Computed values

CoPd₃ (space group P6₃/mmc, no. 194); r2SCAN+rVV10; volume 14.0 Å³/atom
ordered Ba₀.₅Sr₀.₅Si₂ (space group P2/m, no. 10); PBEsol; volume 23.8 Å³/atom
YTi₃N₄ (space group P6₃/mmc, no. 194); PET-OMAD-S (machine-learned potential); volume 10.3 Å³/atom
Sn₅C₃Si₂ (space group Imm2, no. 44); PBEsol; volume 20.2 Å³/atom
Hg₂Al₃GaTe₈ (space group C2, no. 5); r2SCAN; volume 32.9 Å³/atom
face-centered cubic Ru, +1% isotropic strain within the (111) plane; EAM (force field); volume 14.5 Å³/atom; vs measured: unstrained Ru (P63/mmc): volume 13.55 Å³/atom (diffraction)
ordered AlP₀.₂Sb₀.₈ (space group I4̄, no. 82), under 3 GPa pressure; r2SCAN; volume 26.2 Å³/atom
Ti3MoAl2 (space group P4/mmm); LDA; volume 15.3 Å³/atom